Calculated properties

LuRh2B2 (I4/mmm) by DFT-PBEsol => mass density 10.82 g/cm3, density of states at the Fermi level 0.35 per eV per atom
cubic CdPb3Te4 (Pm-3m) by r²SCAN+rVV10 => formation energy -0.44 eV atom⁻¹
SrHgCl4 (I41/a) by r²SCAN+rVV10 => mass density 4.39 g/cm3, energy relative to the most stable decomposition products 18 meV/atom, cohesive energy of the solid 3.19 eV atom⁻¹
hexagonal Al2Li3 (P63/mmc) by r²SCAN+rVV10 => mass density 1.36 g/cm3, energy relative to the most stable decomposition products 157 meV/atom, cohesive energy of the solid 2.50 eV atom⁻¹, density of states at the Fermi level 0.21 per eV per atom
tetragonal InPt4PdSi (P4/mmm) by phonons alone in r²SCAN, at 300 K => mean free path of conduction electrons at 300 K with the r2SCAN meta-GGA 16.5 nm
orthorhombic IrLaGe2 (Cmcm) by DFT (r2SCAN) => mean atomic volume 20.9 Å3/atom
trigonal TcReTi (P-3m1) by DFT (r2SCAN) => formation energy -0.46 eV atom⁻¹
NaCu4S4 (P-3m1) by r²SCAN, from the optical spectrum => conduction-electron plasma energy 2.89 eV
rhombohedral TbK2RbCl6 (R3) by DFT (r2SCAN) (remark: 4f levels left out) => calculated band-gap energy 5.95 eV
MgF2 (C2/m) by r²SCAN+rVV10 => mean atomic volume 13.1 Å3/atom; vs measured: MgF2 (P42/mnm): volume = 10.87 Å³/atom (diffraction)
hunchunite (PbAu2) by r²SCAN with spin-orbit coupling => Eg (r2SCAN+SOC) 0.00 eV
rhombohedral Sn2CdMgO6 (R3) by hybrid DFT (HSE06) => calculated minimum direct band gap 3.34 eV, mass density 6.62 g/cm3, energy relative to the most stable decomposition products 41 meV/atom